DFT results

[r²SCAN+U] NaCuZr2F11 (P-1): mean atomic volume = 14.0 Å^3/atom
[r2SCAN meta-GGA] NaCrTe2 (P-3m1): mean atomic volume = 26.4 Å^3/atom
[r2SCAN meta-GGA] K3Au3Sb2 (R-3m, no. 166): mean atomic volume = 30.6 Å^3/atom [experiment: volume 29.83 Å³/atom (diffraction)]
[r²SCAN+rVV10] Hg3Cd8TcTe12 (P1, no. 1): mean atomic volume = 34.5 Å^3/atom
[r2SCAN meta-GGA] VCo2Ni (R-3m, no. 166): mean atomic volume = 10.9 Å^3/atom
[r2SCAN meta-GGA] Gd2Ge2O7 (P1): mean atomic volume = 13.0 Å^3/atom [experiment: volume 13.02 Å³/atom (diffraction)]
[r²SCAN+rVV10] Mg5O4(OH)2 (P-3m1, no. 164): mean atomic volume = 8.7 Å^3/atom
[r2SCAN meta-GGA] elpasolite Cs2NaInF6: mean atomic volume = 17.5 Å^3/atom [experiment: volume 17.65 Å³/atom (diffraction)]
[r²SCANh] LiGeSbTe3 (P1, no. 1): mean atomic volume = 29.4 Å^3/atom
[GGA-PBEsol] Y2Cu2Zn (Immm): mean atomic volume = 18.9 Å^3/atom
[r²SCAN+rVV10] SrAu2GeSe4 (C222_1, no. 20): mean atomic volume = 25.5 Å^3/atom
[r2SCAN meta-GGA] B1 yttrium monosulfide: mean atomic volume = 21.1 Å^3/atom [experiment: volume 20.65 Å³/atom (diffraction)]
[r2SCAN meta-GGA] Zr2NiGe2 (C2/m, no. 12): mean atomic volume = 16.9 Å^3/atom
[r²SCAN+U] NaV3O7 (C2): mean atomic volume = 12.6 Å^3/atom
[r²SCAN+rVV10] CaAgBi2 (P4/nmm, no. 129): mean atomic volume = 26.8 Å^3/atom
[r2SCAN meta-GGA] Pr3NbO7 (Cmcm, no. 63): mean atomic volume = 14.7 Å^3/atom
[r²SCAN+rVV10] CdSb2S4 (C2/m, no. 12): mean atomic volume = 26.9 Å^3/atom
[r²SCAN+rVV10] fcc iridium: mean atomic volume = 14.1 Å^3/atom [experiment: volume 14.15 Å³/atom (diffraction)]
[r²SCAN+rVV10] Er2TeSe2 (Immm, no. 71): mean atomic volume = 30.6 Å^3/atom
[GGA-PBEsol] ZnTi3N2 (P63/mmc): mean atomic volume = 11.6 Å^3/atom
[r2SCAN meta-GGA] TaBeB (P-6m2, no. 187): mean atomic volume = 9.9 Å^3/atom
[r2SCAN meta-GGA] Li6Er(BO3)3 (P2_1/c, no. 14): mean atomic volume = 9.7 Å^3/atom
[r2SCAN meta-GGA] La7TiNb24O72 (P1, no. 1): mean atomic volume = 14.0 Å^3/atom
[r2SCAN meta-GGA] Rh5Pt4 (I4/mmm): mean atomic volume = 14.4 Å^3/atom